Formula	Space group	Case	Theory	Remark	Magnetization M [Bohr magnetons per atom]	lab value
tetragonal Co$_3$FeMnNi$_3$	P$\bar{4}$m2	(001) plane strained biaxially by -3%, remaining dimensions unchanged	r2SCAN meta-GGA	-	1.71	-
hexagonal ReWS4	P-6m2	-	GGA-PBE	-	0.11	-
Ba2FeTaO6	P4/mmm	-	GGA-PBEsol	not the ground state	0.42	-
orthorhombic B$_2$FeMn	Amm2	-	PW91	-	0.80	B2FeMn (alloy, Pnma): saturation moment per atom 0.6816 μB (magnetometry)
D03 GaMn$_3$	-	biaxial ε$_∥$ = -1%, (001) plane	GGA-PBE	not the ground state	0.97	GaMn3 (cubic D0_3, Fm-3m): saturation moment per atom 0.133 μB (film, 300 K, on V-buffered MgO, possible atomic disorder)
ferberite (iron(II) tungstate)	-	ferromagnetically ordered	LAK	-	0.67	-
tetragonal Al$_2$CoCu	P4/mmm	under 4 GPa pressure	GGA-PBE	-	0.11	-
Ni	Im-3m	-	RPBE	-	0.57	Ni (bcc, Im-3m): saturation moment per atom 0.52 μB (film under 3.5 nm thick on GaAs(001))
tetragonal Co$_2$CsO$_{10}$Ta$_3$	P4/mmm	-	PBE+U	-	0.38	-
orthorhombic MnNiPdPt	Pmmm	-	LAK	-	1.33	-
orthorhombic CCoMnSe	Pmn2$_1$	in the unit cell of CoMnCTe	r2SCAN meta-GGA	doubtful	0.60	-
NaGdTi2O6	I-42m	-	HSE06 hybrid DFT	-	0.70	-
Zr2VRu3Si3	Amm2	-	GGA-PBE	-	0.12	-
CuCo6Ni	Pm	-	GGA-PBEsol	-	1.27	-
monoclinic MnMoSi$_2$	P2$_1$	-	revPBE	-	0.46	-
orthorhombic Fe$_4$O$_5$	Cmcm	-	GGA-PBEsol	not the ground state	1.90	-
EuTe	Fm-3m	-	r²SCAN+D4	-	3.50	-
trigonal Fe$_2$IrNi	P3m1	-	GGA-PBE	-	1.25	-
tetragonal CoFeNi$_2$	P4mm	-	r2SCAN meta-GGA	-	1.52	-
Mn2PtPd5	P4/mmm	+1.6% biaxial strain in the (110) plane	GGA-PBEsol	-	1.08	-
Pt3Fe	P4/mmm	+3.6% biaxial strain in the (001) plane	r2SCAN meta-GGA	-	0.00	unstrained Pt3Fe (disordered fcc, Fm-3m): saturation moment per atom 1 μB (disordered by cold working, low temperature)
tetragonal Co$_2$Mn$_3$Ni	P4/mmm	-	PW91	-	2.14	-
orthorhombic FeMnPdPt	Cmmm	in the unit cell of MnFePtNi	AM05	-	1.43	-
Co3Pd	P-6m2	on the lattice of Co3Cu	RPBE	-	1.31	-
hexagonal Al$_2$Co$_3$Ni$_3$	P$\bar{6}$m2	in the unit cell of Ir$_3$Co$_3$Al$_2$	GGA-PBEsol	-	0.58	-
Li3TiFe4O8	P-1	-	PBE+U	-	0.06	-
orthorhombic CrNbS$_4$	Cmmm	↑↓↑↓ spin stacking of (001) planes	GGA-PBEsol	-	0.00	-
monoclinic FeNaO$_6$Sn$_2$	C2/c	↑↓↑↓ spin stacking of (001) planes	r2SCAN meta-GGA	-	0.00	-
tetragonal FeMnNi	I4mm	uniaxial strain ∥ [001]: +0.75%	GGA-PBEsol	not the ground state	1.26	-
monoclinic Li$_4$Mn$_3$Nb$_3$O$_{16}$Te$_2$	Cm	-	r2SCAN meta-GGA	not the ground state	0.50	-
rhombohedral Fe$_3$Li$_3$NbO$_8$	R$\bar{3}$m	-	PW91	-	0.93	-
Ba2CaIrO6	Fm-3m	+2.4% uniaxial strain along [001], other dimensions held	r2SCAN meta-GGA	not the ground state	0.30	-